Calculated properties

compound & symmetry & case & functional & result & measured \\
\hline
Y3GaC & Pm-3m & (310) surface & DFT (r2SCAN) & surface energy γ 1.42 J m-2 & - \\
sarcopside-type Ni3P2O8 & - & - & r²SCAN+rVV10 & theoretical direct gap Eg^dir 2.80 eV & band gap = 4.74 eV (powder, diffuse reflectance) \\
HfCs2Cl6 & Fm-3m & - & DD-r²SCANH with spin-orbit coupling & theoretical electronic band gap 7.48 eV & optical gap = 5.6 eV (powder, photoluminescence excitation maximum of the intrinsic 375 nm emission) \\
HfRb2F6 & P-3m1 & - & DFT (PBE) & atomic volume 18.6 A^3/atom & volume = 17.43 Å³/atom (diffraction) \\
MoTl3Cl5 & C2 & - & DFT (r2SCAN) & enthalpy of formation -1.13 eV per atom & - \\
AgBiS2 & P-3m1 & - & r²SCAN+D4 & volumetric mass density 7.08 g cm⁻³ & AgBiS2 (matildite, P-3m1): density = 6.9 g/cm³ (specific gravity of mineral) \\
VTiSr2O6 & Fm-3m & double counting: following, kelvin: 600 & PBEsol+DMFT at 600 K, paramagnetic & theoretical paramagnetic-phase band gap from dynamical mean-field theory 0.0 eV; largest long-time local moment (z component, paramagnetic DMFT) 0.9 Bohr magnetons; largest instantaneous local magnetic moment along one axis from DMFT 1.55 Bohr magnetons & - \\
PbCsF3 & R3c & - & DFT (r2SCAN) & atomic volume 22.1 A^3/atom & volume = 21.84 Å³/atom (diffraction) \\